Computed values

Within PBEsol, AcZnPO (R-3m) is found to have a calculated largest Eg near the Fermi energy of 0.893 eV and a calculated E_LUMO − E_HOMO of 0.893 eV.
Antimony substituting for zinc (Sb_Zn) in Cd3ZnSSe3 (Amm2) (1 in 4) was studied in HSE06, where its calculated largest Eg near the Fermi energy equals 1.315 eV and its calculated E_LUMO − E_HOMO equals 0.000 eV.
A neutral Sb vacancy (site 1 of 2) in Sb2SnSe5 (P1) (32-atom cell) was studied in rVV10, where its calculated largest Eg near the Fermi energy equals 0.645 eV and its calculated E_LUMO − E_HOMO equals 0.123 eV.
Cd substituting for Zn (site 1 of 3) in Mg2Zn5O7 (C2/m) (1 in 15) was studied in HSE06, where its calculated largest Eg near the Fermi energy equals 3.086 eV and its calculated E_LUMO − E_HOMO equals 3.086 eV.
Within HISS, AcOH (R-3m) is found to have a calculated largest Eg near the Fermi energy of 4.868 eV and a calculated E_LUMO − E_HOMO of 4.868 eV.
Within HSE06, Cl substituting for O (5-fold site) in KNbO3 (Amm2) (1 in 24) is found to have a calculated largest Eg near the Fermi energy of 2.758 eV and a calculated E_LUMO − E_HOMO of 0.000 eV.
Iodine substituting for selenium (I_Se) in MgCd5S5Se (P3m1) (1 in 4) was studied in HSE06, where its calculated largest Eg near the Fermi energy equals 2.076 eV and its calculated E_LUMO − E_HOMO equals 0.000 eV.
Within HSEsol, Se substituting for Te in a sheet of ZrTeHI (1 in 9) is found to have a calculated largest Eg near the Fermi energy of 2.309 eV and a calculated E_LUMO − E_HOMO of 2.309 eV.
Within r2SCAN+rVV10, hafnium substituting for molybdenum (Hf_Mo) in hexagonal MoTe2 (1 in 8) is found to have a calculated largest Eg near the Fermi energy of 0.304 eV. In the lab, undoped MoTe2 (2H hexagonal, P63/mmc) shows a band gap of 0.83 eV.
HfZrSe3Te (C2/m) was studied in HISS, where its calculated largest Eg near the Fermi energy equals 0.669 eV and its calculated E_LUMO − E_HOMO equals 0.669 eV.
Scandium substituting for lutetium (Sc_Lu) in fergusonite LuNbO4 (C2/c) (1 in 4) was studied in HSE06, where its calculated largest Eg near the Fermi energy equals 5.061 eV and its calculated E_LUMO − E_HOMO equals 5.061 eV.
Ge substituting for Al in InGa3Al2N6 (C222) (1 in 4) was studied in HSE06, where its calculated largest Eg near the Fermi energy equals 2.517 eV and its calculated E_LUMO − E_HOMO equals 0.000 eV.